{"compound": "AlGa2P3 (1 0 0)", "space_group": "#44", "system": "d_slab = 3.9 Å", "method": "SCAN", "remark": "doubtful: it includes the strain energy of another functional's geometry", "surface energy [J m-2]": 0.77}
{"compound": "rutile-type RuO2 (0 0 1)", "system": "d_slab = 7.8 Å", "method": "DFT (PBE)", "work function Φ [eV]": 4.42, "measured": "RuO2 (tetragonal, P42/mnm): work function 5.2 eV"}
{"compound": "trigonal Te", "space_group": "P3221", "system": "(10-11) surface, 8.4 Å film", "method": "PW91", "calculated band gap [eV]": 0.00, "measured": "bulk Te (P3121): band gap 0.33 eV (0 K)"}
{"compound": "VTiSi4 (1 1 0)", "space_group": "#22", "system": "d_slab = 4.1 Å", "method": "revPBE", "average DOS within approximately ±0.2 eV of the Fermi level [states/eV per atom]": 0.699}
{"compound": "ordered Mg0.6Cd0.4O (0 1 0)", "space_group": "#71", "system": "d_slab = 6.7 Å", "method": "r²SCAN+D3(BJ)-ATM", "VBM depth below vacuum [eV]": 5.21}
{"compound": "PuNi3-type Fe3Th", "space_group": "#166", "method": "DFT (PBEsol)", "formation energy from the elements [eV per atom]": -0.06}
{"compound": "ordered Sn0.5Ge0.5O2 (1 0 0)", "space_group": "#65", "system": "d_slab = 6.5 Å", "method": "PBE+D3", "remark": "doubtful: it includes the strain energy of another functional's geometry", "surface energy [J m-2]": 1.06}
{"compound": "NiCo2Rh", "space_group": "#25", "method": "PET-OMat-S (machine-learned potential)", "polycrystalline shear modulus in the Voigt-Reuss-Hill approximation [GPa]": 91.48, "Young's modulus E in the Hill approximation [GPa]": 229.3}
{"compound": "InAl3C3", "space_group": "P-6m2", "system": "N substituting for C (4-fold site), 1 in 12", "method": "DFT-LDA", "average DOS within approximately ±0.4 eV of the Fermi level [states/eV per atom]": 0.224}
{"compound": "SnGeSi (11-20)", "space_group": "#156", "system": "8.3 Å thick hydrogen-passivated film", "method": "DFT (PBE)", "remark": "doubtful: it includes the strain energy of another functional's geometry", "surface energy γ relative to the bulk crystal and gas-phase H2 [J m-2]": 0.141}
{"compound": "GeSb2S4", "system": "neutral V_Ge center in a sheet, calculated in a cell of 28 atoms", "method": "PBE0@PBE", "calculated widest DOS gap near the Fermi level E_F [eV]": 1.430, "calculated electronic gap between occupied and empty levels [eV]": 1.430}
{"compound": "Ge2SbAlSe5", "space_group": "#156", "method": "hybrid DFT (HSE06)", "calculated smallest valence-to-conduction band gap at the same k-point [eV]": 0.902}
{"compound": "Pd", "space_group": "Fm-3m", "system": "(111) surface, 20.1 Å film", "method": "DFT-LDA", "remark": "doubtful: it includes the strain energy of another functional's geometry", "surface energy [J m-2]": 1.88, "measured": "Pd (fcc, Fm-3m): mean surface energy 2.1 J/m²"}
{"compound": "VAgK2S4", "space_group": "#70", "method": "SevenNet-l3i5 (machine-learned potential)", "formation energy from the elements [eV per atom]": -0.97}
{"compound": "Ir2MnTiBr12", "space_group": "#5", "method": "rev-vdW-DF2", "ρ [g/cm3]": 5.528, "average nearest-neighbor distance ⟨d_NN⟩ [Å]": 2.504, "a [Å]": 12.34, "b lattice parameter [Å]": 11.07, "lattice parameter c [Å]": 6.455, "conventional unit-cell parameter β [degrees]": 99.69}
{"compound": "ordered Sc0.6Al0.4N", "space_group": "#139", "system": "O_N center (next to 4 Al and 2 Sc), doped with 10% oxygen", "method": "DFT (r2SCAN)", "remark": "doubtful", "total spin moment per cell [μ_B]": 0.052, "max. atomic spin moment m_s [μ_B]": 0.010}
{"compound": "ordered Sc0.6In0.4N", "space_group": "#166", "system": "Ti_Sc center (site 1 of 2), doped with 11.1% titanium", "method": "DFT-LDA", "calculated widest DOS gap near the Fermi level E_F [eV]": 0.340, "calculated electronic gap between occupied and empty levels [eV]": 0.000}
{"compound": "CdZn2O3", "space_group": "P3m1", "system": "(11-20) surface, 5.1 Å film", "method": "DFT (PBE)", "VBM depth below vacuum [eV]": 5.75}
{"compound": "alpha-Ga2O3 (0001)", "system": "d_slab = 6.7 Å", "method": "DFT (PBEsol)", "average nearest-neighbor distance ⟨d_NN⟩ [Å]": 1.868, "slab thickness between the outermost nuclei [Å]": 4.513, "shortest interatomic distance d_min [Å]": 1.783}
{"compound": "ordered La3AgSi0.5Ge0.5S7", "space_group": "#143", "method": "PET-MAD-S 1.6+D3(BJ) (machine-learned potential)", "v_t (polycrystal) [km s⁻¹]": 2.521, "Debye temperature from elastic constants [K]": 296.3}
{"compound": "ordered In0.5Ga0.5As0.5Sb0.5", "space_group": "#160", "system": "neutral V_Ga center, calculated in a cell of 28 atoms", "method": "DFT (PBE)", "remark": "doubtful", "total spin moment per cell [μ_B]": 0.084, "max. atomic spin moment m_s [μ_B]": 0.010}
{"compound": "Ni2Cu3", "space_group": "C2/m", "system": "(100) surface, 10.8 Å film", "method": "DFT-LDA", "average DOS within approximately ±0.2 eV of the Fermi level [states/eV per atom]": 1.108}
{"compound": "LuLaO3", "space_group": "#156", "method": "DFT (PBE)", "volume per atom [Å^3/atom]": 14.7}
{"compound": "TlGaTe2", "space_group": "I4/mcm", "method": "DFT (PBEsol)", "remark": "doubtful: the gap is so narrow that the bands may be crossed or inverted", "calculated band gap [eV]": 0.06, "measured": "band gap 0.84 eV (thermal gap from electrical transport)"}
{"compound": "Al2CuCo", "space_group": "#123", "method": "DFT (PBEsol)", "a [Å]": 2.858, "lattice parameter c [Å]": 5.906, "ρ [g/cm3]": 6.074, "average nearest-neighbor distance ⟨d_NN⟩ [Å]": 2.477, "shortest interatomic distance d_min [Å]": 2.451}
{"compound": "TaAlO4 (1 0 0)", "space_group": "#12", "system": "d_slab = 11.6 Å", "method": "DFT (PBE)", "EA [eV]": 3.60}
{"compound": "ordered PbS0.5Se0.5 (11-20)", "space_group": "#166", "system": "d_slab = 10.8 Å", "method": "PBE0@PBE", "VBM depth below vacuum [eV]": 5.18}
{"compound": "TaHf (11-20)", "space_group": "#166", "system": "d_slab = 10.6 Å", "method": "DFT (PBE)", "work function Φ [eV]": 2.97}
{"compound": "ordered Sn0.125Si0.875C", "space_group": "#6", "method": "DFT (PBE)", "formation energy from the elements [eV per atom]": -0.08}
{"compound": "TlGeF3", "space_group": "#11", "system": "2D form, 1 monolayer", "method": "rev-vdW-DF2", "cleaving energy [J m-2]": 0.24}
{"compound": "alpha-Ti", "method": "DFT (PBEsol)", "average DOS within approximately ±0.2 eV of the Fermi level [states/eV per atom]": 1.055, "Fermi velocity averaged over the Fermi surface [10⁵ m/s]": 2.608}
{"compound": "BiCuCe (1 1 0)", "space_group": "#216", "system": "d_slab = 4.8 Å", "method": "DFT (PBE)", "remark": "doubtful", "magnetization M [Bohr magnetons per atom]": 0.29}